Simulation summary

At the HSE06@PBE level, B2AsN (space group Cm) shows a computed energy band gap of 2.8 eV.
At the DFT-r2SCAN level, a neutral V(Si) center (site 2 of 2) in ordered Ge0.25Si0.75O2 (space group C2, no. 5) (24-site supercell) shows a net μ_spin per cell of 4 Bohr magnetons and a largest single-site spin moment (m_max) of 0.763 Bohr magnetons.
According to DFT-HSE06, a sheet of Al2TeSe has a computed energy band gap of 2.5 eV.
At the HSE06@PBE level, the (010) face of ordered Sn0.4Ge0.6S0.4Te0.6 (space group Cm, no. 8) (film 6.2 angstroms in thickness) shows an ionisation energy of 4.6 eV.
According to DFT-PBEsol, the (11-20) surface of Ga2NAs (space group R3m) (7.2 Å film) has an average nearest-neighbor distance ⟨dNN⟩ of 2.041 Å, a height difference between the highest and lowest nuclei in the film of 6.621 Å and a separation of the closest pair of atoms of 1.884 Å.
According to DFT-PBEsol, Sb substituting for Ge (site 1 of 2) in SnGeC2 (space group P3m1) (25% Sb) (remark: doubtful) has a net μ_spin per cell of 0.000 Bohr magnetons and a largest single-site spin moment (m_max) of 0.000 Bohr magnetons.
At the DFT-PBE level, the (110) face of AsMnPt (space group F-43m, no. 216) (film 10.5 angstroms in thickness) shows a computed energy band gap of 0.0 eV.
According to PBE+D3(BJ), a sheet of Hf4TiS10 (space group C2/m) (2 layers) has an average nearest-neighbor distance ⟨dNN⟩ of 2.498 Å, a distance between the outermost atomic planes of 8.713 Å and a mean layer spacing of 5.742 Å.
According to DFT-PBEsol, the (001) face of B1 NSc (film 15.7 angstroms in thickness) has a N(E) within ~0.2 eV of EF of 0.017 states/eV per atom.
According to DFT-PBE, the (001) surface of pyrite-type NiS2 (space group Pa-3) (11.0 Å film) has a surface energy of 0.2 J/m2.
At the HSE06@PBE level, a neutral Al(Ga) center (site 3 of 4) in ordered In0.25Ga0.5Al0.25P (space group R3m, no. 160) (48-site supercell) shows a computed width of the largest electronic gap close to EF of 1.727 eV and a computed HOMO-LUMO gap of 1.727 eV.
At the DFT-PBE level, a neutral Si vacancy in stishovite (SiO2) (space group P42/mnm) (under +1.2% of biaxial strain in the (001) plane, 24-atom cell) shows a mean outward relaxation of the nearest neighbours around the defect of 0.124 Å and a max. displacement of host atoms of 0.157 Å.
At the r2SCAN+rVV10 level, the (11-20) face of C3GePb3Sn (space group P3m1, no. 156) (film 7.9 angstroms in thickness) shows a conduction band minimum below the vacuum level of 4.5 eV.
According to DFT-HSE06, MoSTe (space group R3m) has a computed direct band gap of 1.842 eV.
At the DFT-PBE level, LaPdRuSn2 (space group I-4m2, no. 119) shows a N(E) within ~0.2 eV of EF of 0.730 states/eV per atom.
At the r2SCAN+D3(BJ) level, the (11-20) face of AlAs3Ga2 (space group P3m1, no. 156) (film 10.0 angstroms in thickness) shows an ionisation energy of 5.3 eV.
According to PBE+D3(BJ), P substituting for Te (site 1 of 4) in WSTe (space group P3m1) (1 in 12) has a substitution energy of 0.0 eV.
According to DFT-r2SCAN, a neutral Te vacancy (site 1 of 5) in Hg4ZnTe5 (space group Cm) (30-atom cell) has a computed HOMO-LUMO gap of 0.054 eV.
According to PBE+D3(BJ), ordered In2Si0.5Ge1.5O7 (space group R-3m, no. 166) has an effective mass of electrons of 0.19 m_e.
At the revPBE level, a Pt(Co) center in skutterudite CoP3 (1-in-8 replacement) (remark: doubtful: it includes the strain energy of another functional's geometry) shows a substitution energy of 0.5 eV.
Experimentally, Ge2Ti (Fddd) has a volume of 15.97 Å³/atom (diffraction). According to DFT (LDA), TiSi2-type Ge2Ti has a cell volume per atom of 15 Å³/atom.
According to DFT-PBEsol, LaLuO6Y2 (space group Pm, no. 6) has an effective mass of electrons of 1.11 m_e.
At the PET-OMat-S (machine-learned potential) level, the (11-20) face of niccolite (AsNi) (film 3.6 angstroms in thickness) shows a surface energy of 0.6 J/m2.
At the PBEsol+SOC level, the (110) face of AsTa (space group I4_1md, no. 109) (film 7.3 angstroms in thickness) shows a computed energy band gap of 0.0 eV.
According to DFT-PBE, the (100) face of N5NbTi2Zr2 (space group C2/m, no. 12) (film 4.5 angstroms in thickness) has a computed energy band gap of 0.0 eV.
At the rSCAN level, AlAs3GaIn (space group Imm2, no. 44) shows an orientationally averaged effective hole mass (harmonic average) of 0.146 m_e.
According to DFT-r2SCAN, a Ta(Ti) center in ordered Hf0.5Ti0.5Si (space group Pmc2_1, no. 26) (Ta doping level: 12.5%) (remark: doubtful: the average over energy may be far from the value at the Fermi level itself, and can even change the other way) has a N(E) within ~0.4 eV of EF of 0.325 states/eV per atom.
At the DFT-r2SCAN level, a neutral Mn(Ti) center in MnO3Ti (space group R3c, no. 161) (40-site supercell) shows a net μ_spin per cell of 2.999 Bohr magnetons and a largest single-site spin moment (m_max) of 4.418 Bohr magnetons.
According to DFT-PBE, a Fe(Al) center in AlCo2Ti (space group P4/mmm, no. 123) (Fe doping level: 25%) has a lattice parameter along the a axis of 4.113 Å, a cell parameter along the c axis of 2.928 Å, an average of the 8 shortest interatomic distances from the doping site of 2.510 Å and a ΔV_atom/V_atom of -0.028 %.
According to MACE-MPA-0 (machine-learned potential), a neutral V(Ru) center in Al2CoRu (space group P4/mmm, no. 123) (32-atom cell, μi = μi(pure element)) has a formation enthalpy of 1.6 eV.
At the DFT-PBEsol level, a P(Se) center (next to 3 Cd and 1 Zn) in ordered Cd0.5Zn0.5Se (space group P3m1, no. 156) (1-in-18 replacement) (remark: doubtful) shows a net μ_spin per cell of 0.499 Bohr magnetons and a largest single-site spin moment (m_max) of 0.086 Bohr magnetons.
At the DFT-r2SCAN level, the (101) face of BaMn2Sb2 (space group I4/mmm, no. 139) (film 8.4 angstroms in thickness) (remark: not the ground state; doubtful) shows an electron work function of 3.1 eV.